ordered Ga0.5Al0.5N [I-42d, tetragonal] was studied in r²SCAN+rVV10, where its density equals 4.78 g/cm³, its energy above competing phases equals 14 meV/atom and its cohesive energy equals 5.27 eV/atom.
Within r2SCAN meta-GGA, Mo2GeAs [P-6m2, hexagonal] is found to have a volume of 16 Å³ per atom.
Within r²SCAN+U, MgNiO2 [Fd-3m, cubic] is found to have a density of 5.18 g/cm³ and an energy above competing phases of 17 meV/atom.
Within r2SCAN meta-GGA, a (101)-oriented ScAg3 surface [I4/mmm, tetragonal] is found to have a surface energy of 1.3 J/m².
Within r2SCAN meta-GGA, SrBi4Si3O13 [P6_3, hexagonal] is found to have a density of 6.90 g/cm³, an energy above competing phases of 7 meV/atom and a cohesive energy of 5.24 eV/atom.
Ce2CdN2Se2 [P4_2/nmc, tetragonal] was studied in derived from AMSET without the carriers' screening of phonons (r²SCAN's bands fitted to HSE06's, with spin-orbit coupling), and from the phonons' Boltzmann equation (r²SCAN), where its peak figure of merit with electrons at 600 K for the lattice scaled from 300 K equals 0.030.
Within a learned potential, at 300 K with vibrations, on a structure that the potential relaxed and DFT didn't, BN [P42/mnm] is found to have a volume at 300 K with vibrations by a learned potential of 10.74 Å³ per atom. Experiment gives BN (F-43m) a volume of 5.91 Å³/atom (diffraction).
raspite-type PWO was studied in HSE06 hybrid DFT, where its calculated least direct gap equals 3.95 eV. Measurements on it find an optical gap of 3.75 eV (6 K, exciton band from reflectance with Kramers-Kronig analysis).
Within r²SCAN+U, La2Gd2Cu2MnO10 [P2_1/c, monoclinic] is found to have a bulk modulus of 146 GPa.
Within r2SCAN meta-GGA, Rh2Zn [Immm, orthorhombic] is found to have a volume of 14 Å³ per atom.
Within r2SCAN meta-GGA, pyrochlore Ca2Ir2O7 is found to have a density of 7.24 g/cm³, an energy above competing phases of -13 meV/atom, a cohesive energy of 5.28 eV/atom and a states at Fermi level of 0.44 per eV per atom.
Within r2SCAN meta-GGA, Ba3LaLu2ScO9 [R3, rhombohedral] is found to have a shear modulus of 53 GPa and a Young's modulus of 136 GPa.